First-principles data

At the HSE06@PBE level, a freestanding sheet of InGaS$_2$ (two layers, parallel, S over a hollow) (remark: doubtful) shows an electron affinity of 4.57 eV.
According to LDA (VWN), a freestanding sheet of ZrS$_2$ (two layers, parallel, S over Zr) has a calculated electronic band gap of 0.80 eV.
According to MACE-MPA-0 (machine-learned potential), Cu$_4$O$_2$SeS [P2, #3] (1 + 1 superlattice) (remark: doubtful) has a ΔH$_f$ of -0.35 eV/atom.
According to MACE-MPA-0 (machine-learned potential), Co$_2$Ir$_2$NiCu$_3$ [P1, #1] (2 + 2 superlattice) has an arithmetic mean of the Voigt and Reuss shear moduli of 78.78 GPa, a Young's modulus E in the Hill approximation of 208.4 GPa, a Poisson's ratio (Voigt–Reuss–Hill average) of 0.323, a longitudinal sound velocity v$_l$ (polycrystalline) of 4.889 km s⁻¹, a polycrystalline shear wave velocity of 2.500 km s⁻¹ and a Debye temperature Θ$_D$ from the average sound velocity of 360.5 K.
At the SCAN level, SnPbSi$_2$Ge$_4$ [P3m1, #156] (1 + 1 superlattice) (remark: doubtful: it includes the strain energy of another functional's geometry) shows a ΔH$_f$ of 0.18 eV/atom.
According to GW (G0W0 from PBE), Mo$_2$S$_3$Se [P3m1, #156] (remark: doubtful) has a calculated electronic band gap of 1.13 eV. Experimentally, Mo2S3Se (alloy, P63/mmc) has an optical gap of 1.79 eV (1 layer, photoluminescence).
At the GGA-PBEsol level, HfSnGeSiO$_8$ [P2, #3] (2 + 2 superlattice) shows an electron band mass of 0.39 m_0.
According to PET-OMat-S (machine-learned potential), layered hexagonal AlN [P63/mmc] has a mean atomic volume of 9.9 Å3/atom. Measurements on AlN (P63mc) find a volume of 10.43 Å³/atom (diffraction).